Calculations on AlBNAs in R3m (pressure: 2 GPa) with revTPSS yield a density of states within about 0.2 eV of the Fermi level of 0.146 states/eV per atom.

In the lab, GaN (F-43m) shows a highest zone-centre phonon of 552 cm⁻¹. With DFT (LDA), we obtain for gallium mononitride in P6̄m2 (remark: doubtful: it relaxed to a cell whose proportions differ from the given one's by over 8%; without LO-TO splitting) a highest zone-center phonon of 785 cm⁻¹.

Calculations on rutile vanadium(IV) oxide (-1% [100] uniaxial strain) with DFT-PBEsol yield a magnetic moment of 0.3 μB per atom.

Calculations on ordered NiGe₀.₅Si₀.₅ in P2₁ with PET-OMat-S (machine-learned potential) (remark: without LO-TO splitting) yield a highest zone-center phonon of 356 cm⁻¹.